Simulation summary

β-beryllium oxide was studied in PBEsol, where its volume equals 7.2 Å³/atom. Experiment gives it a volume of 6.97 Å³/atom (diffraction).
Y2In2Se5S (space group Cm) (-4.5% uniaxial strain along [001]) was studied in r²SCAN+D3(BJ)-ATM, where its volume equals 27.8 Å³/atom.
BC$_{2}$Zn$_{2}$ (space group I4/mmm) was studied in optB88-vdW, where its volume equals 10.9 Å³/atom.
Mn$_{2}$V (space group I4/mmm) was studied in PET-OMat-S (machine-learned potential), where its volume equals 11.6 Å³/atom.
KAgTe (space group P4/nmm) was studied in PBEsol, where its volume equals 29.3 Å³/atom.
AgNi$_{2}$Zn (space group P4/mmm) was studied in MACE-MPA-0 (machine-learned potential) (remark: doubtful: it relaxed to a cell whose proportions differ from the given one's by over 8%), where its volume equals 13.2 Å³/atom.
Within HSE06, OTi$_{6}$ (space group P$\bar{3}$1m) is found to have a volume of 15.0 Å³/atom. When it is measured, the volume is 15.43 Å³/atom (diffraction).
ordered Mg$_{0.5}$Cd$_{0.5}$Se (space group P4/mmm) was studied in PBEsol, where its volume equals 21.4 Å³/atom.
Within PBEsol, La2PdSn3 (space group Cm) is found to have a volume of 25.7 Å³/atom.
Within SG4, MoNb$_{4}$V (space group P$\bar{3}$m1) is found to have a volume of 16.4 Å³/atom.
Within PBEsol, AsGaInSb (space group P4mm) (+0.75% (001) biaxial strain) is found to have a volume of 25.4 Å³/atom.
2H-aluminum phosphide was studied in PET-OMat-S (machine-learned potential), where its volume equals 20.9 Å³/atom.
Within LDA, Ba$_{2}$CaS$_{3}$ (space group P$\bar{3}$m1) is found to have a volume of 27.8 Å³/atom.
Within CHGNet 0.3.0 (machine-learned potential), PSbSiZn (space group Cc) (+0.75% (001) biaxial strain) is found to have a volume of 23.7 Å³/atom.
Within r²SCAN, ordered Cs$_{0.25}$Rb$_{0.75}$Br$_{2}$ (space group Cm) is found to have a volume of 42.8 Å³/atom.
Be3CdTe4 (space group Cm) was studied in PET-OMAD-S (machine-learned potential), where its volume equals 25.0 Å³/atom.